Calculated properties

formula	space group	system	measured	functional	remark	result
Ag₄CuRh	Pmmm	-	-	r2SCAN	-	polycrystalline longitudinal elastic wave velocity vl 4.098 km/s; polycrystalline transverse sound velocity 1.867 km/s; Debye temperature from elastic constants 249.9 K
SnCdSr	P6₃mc	-	-	MACE-MPA-0 (machine-learned potential)	-	atomic volume 29.2 A^3/atom
GeS2	P21	-	GeS2 (P21/c): formation enthalpy = -125 kJ/mol (at 298 K, by fluorine bomb calorimetry)	HSE06	-	formation enthalpy -0.27 eV per atom
MoRhCu4	F-43m	-	-	HISS	-	electronic density of states near the Fermi level (within about 0.2 eV) 0.503 states/eV per atom
PbSe	P2₁/m	pressure: 1.5 GPa	PbSe (Fm-3m) at ambient pressure: refractive index = 4.65 (at 1240 nm); PbSe (NaCl type, Fm-3m) at ambient pressure: electronic permittivity = 22.9 (300 K)	r2SCAN	doubtful	mean clamped-ion dielectric constant 11.77; n_avg (long-wavelength limit, mean over directions) 3.431
Al₃AuP₄	P3m1	-	-	PET-OMat-S (machine-learned potential)	-	formation enthalpy -0.37 eV per atom
Al₄Zn₃Sr	P4/mmm	-	-	PET-MAD-S 1.6 (machine-learned potential)	-	formation enthalpy -0.22 eV per atom
CuPt₂Co	Pmmm	-	-	HSE06	without LO-TO splitting	highest optical phonon frequency at Γ 222 cm-1